Computed values

r2SCAN gives Ni4Pd3Cu [R-3m] a modulus of rigidity of 74 GPa and a Young's modulus E of 194 GPa. r2SCAN gives CrAuAl2 [Pm] a D_calc of 8.14 g/cm³, an energy above the convex hull of competing phases of 127 meV per atom, a cohesive energy per atom of 3.76 eV atom⁻¹ and an electronic density of states at the Fermi level N(EF) of 0.31 per eV per atom. r2SCAN+U predicts that CuTcO3 [Cc] has a magnetic moment per atom of 0.00 Bohr magnetons per atom. r2SCAN+rVV10 gives Cd2BeTe3 [Cc] a D_calc of 5.71 g/cm³, an energy above the convex hull of competing phases of 20 meV per atom and a cohesive energy per atom of 2.82 eV atom⁻¹. r2SCAN predicts that Be5SiC2N2 [Pmmn] has an atomic volume of 7.7 Å3/atom. r2SCAN+U gives LiMnF3 [R3c] a D_calc of 3.60 g/cm³ and an energy above the convex hull of competing phases of 18 meV per atom. r2SCAN gives a (103)-oriented surface of SmGdCrNiSi4 [Pmmn] an electron work function of 3.50 eV. r2SCAN+U gives CuBeO2 [P41212] a calculated Eg of 0.68 eV. r2SCANh gives Ni2Cr3Te6 [P-31m] a calculated Eg of 0.00 eV. r2SCAN gives Cr2Au2C [P-3m1] an atomic volume of 13.7 Å3/atom. PBEsol+DMFT at 600 K predicts that Na2Mn(SeO4)2·2H2O [P21/c] has a magnetic-ion PDOS normalized to the total DOS at the poorer DMFT gap edge (0 when the gap is absent or determined by a wide band) of 5 %. r2SCAN+rVV10 predicts that Bi2Te3-type In2Te3 [R-3m] has an atomic volume of 30.9 Å3/atom. When In2Te3 (F-43m) is measured, the volume is 35.18 Å³/atom (diffraction). r2SCAN+rVV10 gives Mg3AgSb3 [P3m1] an atomic volume of 25.1 Å3/atom. r2SCAN+rVV10 gives GaHfSbO6 [P321] a D_calc of 7.69 g/cm³, an energy above the convex hull of competing phases of 29 meV per atom and a cohesive energy per atom of 5.80 eV atom⁻¹. r2SCAN gives AlNb3O6 [P-1] an atomic volume of 12.7 Å3/atom. r2SCAN predicts that Y4B [R-3m] has a calculated Eg of 0.00 eV. r2SCAN+U predicts that α-Cu3V2O8 has a bulk modulus B of 78 GPa. As measured, it has a bulk modulus of 52 GPa (high-pressure synchrotron X-ray diffraction). HSE06 gives ZrOSe [R-3m] a calculated minimum vertical gap between the valence and conduction bands of 2.32 eV and a calculated energy gap including spin-orbit interaction of 1.95 eV. r2SCAN+rVV10 gives PtSb2S4 [P-1] an atomic volume of 24.1 Å3/atom. r2SCAN+rVV10 predicts that BiSbF [P21/c] has an atomic volume of 25.0 Å3/atom. r2SCAN+rVV10 predicts that a (10-14)-oriented surface of BaCdInBi2 [R-3m] has a surface energy γ of 0.46 J/m^2. r2SCAN+rVV10 gives TiRuTeO7 [C2221] a formation energy from the elements of -1.75 eV atom⁻¹. r2SCAN+rVV10 predicts that Ru2SiO7 [P2221] has a magnetic moment per atom of 0.00 Bohr magnetons per atom. r2SCAN gives Mg3Mo [P4/nmm] a calculated Eg of 0.00 eV.